Calculated properties

At the DFT (PBEsol) level, tetragonal LiSrGaP2 (I-4m2) (under uniaxial strain of -2% in the [110] direction) shows a cell parameter a of 3.868 Å, a cell parameter along the c axis of 12.75 Å, a ρ of 3.939 g/cm³, an average nearest-neighbor distance of 2.588 Å, a minimum first-shell distance around Sr of 3.189 Å and a longest Sr bond length in the first coordination shell of 3.255 Å.
According to r2SCAN meta-GGA, beta-titanium has a volume of 17.2 Å^3/atom. Experiment gives it a volume of 17.68 Å³/atom (298 K, diffraction).
At the DFT-LDA level, MgZn3O4 (Amm2) (remark: doubtful: it includes the strain energy of another functional's geometry) shows a formation energy from the elements of -1.97 eV/atom.
At the revPBE level, hexagonal indium metal (P6_3/mmc) shows a DOS near EF (about ±0.2 eV) of 0.417 states/eV per atom.
At the PET-OMat-S (machine-learned potential) level, monoclinic ordered GaP0.25As0.5Sb0.25 (Pm) shows a Debye temperature derived from elastic moduli of 311.2 K.
According to DFT (PBE), a sheet of VSSe (remark: doubtful) has a cell parameter a of 3.260 Å, an average nearest-neighbor distance of 2.396 Å and a thickness between the outermost atoms of 3.040 Å.
At the DFT (PBEsol) level, orthorhombic silicon(IV) oxide (Fddd) (under uniaxial strain of +2.4% in the [001] direction) shows an electron band mass of 0.52 mₑ. In experiments on SiO2 (amorphous), the electron mass is 0.5 m_e (film, tunnelling effective mass, thermally grown thin oxide, Fowler-Nordheim tunnelling).
At the BLYP level, orthorhombic In3P2Sb (Imm2) ([010], [100] shear strain component = +6.75%) shows a calculated energy band gap of 0.00 eV.
At the DFT (PBEsol) level, cubic BaMnWSiO6 (F-43m) shows a formation energy from the elements of -1.81 eV/atom.
According to DFT (PBEsol), Sr2RuPbO6 (P4/mmm) (remark: doubtful) has a maximum spin magnetic moment on a single atom of 1.661 Bohr magnetons.
According to DFT (PBEsol), monoclinic In5N2As3 (C2) (under biaxial strain of -1% in the (001) plane) has a volume of 21.9 Å^3/atom.
According to PBEsol+U, Cd4Mn2S3Se3 (P3m1) has a hole conductivity effective mass (directional harmonic mean) of 0.328 mₑ and a maximum spin magnetic moment on a single atom of 4.576 Bohr magnetons.
According to DFT (PBE), a sheet of bismuth sulphide has an average nearest-neighbor distance of 2.796 Å, a thickness between the outermost atoms of 6.640 Å, a cell parameter a of 4.049 Å and an average first-shell bond length around the S site of 2.873 Å.
At the DFT (PBE) level, GaAlO3 (Cm) (+4.5% uniaxial strain along [100], other dimensions held) shows a strain energy of 13.63 meV atom⁻¹ and an applied uniaxial stress (σ > 0 for tension) of 9.344 GPa.
According to DFT (PBEsol), Zr4Nb2CN5 (Pm) (+1% biaxial strain in the (100) plane) has a longest Nb bond length in the first coordination shell of 2.292 Å and an out-of-plane strain ε⊥ for the (100) orientation of -0.773 %.
According to PET-MAD-S 1.6 (machine-learned potential), Sn3SSeTe (P3m1) has a frequency of the lowest Γ-point optical mode (negative values denote imaginary frequencies) of 43.55 cm-1.